Computed values

Compound & Symmetry & System & Method & Result & experiment \\
\hline
VZrCSi & P4/mmm & - & GGA-PBEsol & lowest zone-center optical phonon frequency (negative if imaginary) -209.1 cm^-1 & - \\
LiBGeS4 & #82 & - & PET-OMat-S+D3(BJ) (machine-learned potential) & incompressibility 46 GPa & - \\
YSF & #166 & - & r²SCAN & computed minimum vertical band gap 3.896 eV & - \\
calcite-type CdCO3 & - & under uniaxial strain of +1.5% in the [0001] direction & PET-OMAD-S (machine-learned potential) & isotropic average of the lattice thermal conductivity tensor at 300 K 3.623 W/m-K; 300 K lattice thermal conductivity (LTC) transverse to the c axis 3.679 W/m-K; κ_L along the c axis at 300 K 3.509 W/m-K; average lattice thermal conductivity of the isotopically pure crystal at 300 K 3.659 W/m-K & - \\
GaInN2 & #156 & - & GGA-PBEsol & elastic stiffness coefficient c33 309.4 GPa; elastic stiffness coefficient c44 59.87 GPa; Poisson's ratio ν_H in the Hill approximation 0.301; Vickers hardness H_V from an empirical formula 10.77 GPa; isotropic aggregate V_P 6.160 km s⁻¹; v_t (polycrystal) 3.285 km s⁻¹ & - \\
L12 Ag3In & - & - & MACE-MPA-0 (machine-learned potential) & cell volume per atom 19.0 Å^3/atom & volume = 17.79 Å³/atom (diffraction) \\
hexagonal diamond Si & - & - & GGA-PBEsol & cell volume per atom 20.0 Å^3/atom & Si (Fd-3m): volume = 20.02 Å³/atom (300 K, diffraction) \\
2H-SnS2 & P-3m1 & -1.5% uniaxial strain along [1-100] & HSE06@PBE & computed minimum vertical band gap 2.723 eV & unstrained SnS2 (P-3m1): smallest direct gap = 2.88 eV (optical measurement) \\
antifluorite K2S & - & P = 6 GPa & PBEsol+D3(BJ) & computed minimum vertical band gap 3.335 eV & - \\
cubic KTaO3 & - & biaxially strained by -0.75% in the (001) plane & PET-MAD-S 1.6 (machine-learned potential) & energy relative to the unstrained structure 2.035 meV per atom; ⟨σ_∥⟩ (tension positive) -3.447 GPa & - \\
galena (PbS) & #225 & - & GGA-PBEsol & mass density 7.732 g/cm3; average nearest-neighbour interatomic distance 2.951 Å; lattice constant a 5.901 Å; average distance from the Pb site to its 6 nearest neighbors 2.951 Å & density = 7.5 g/cm³ (300 K), a = 5.936 Å (halite, 298 K) \\
HfNbC2 & #123 & - & GGA-PBE & cell volume per atom 11.9 Å^3/atom & - \\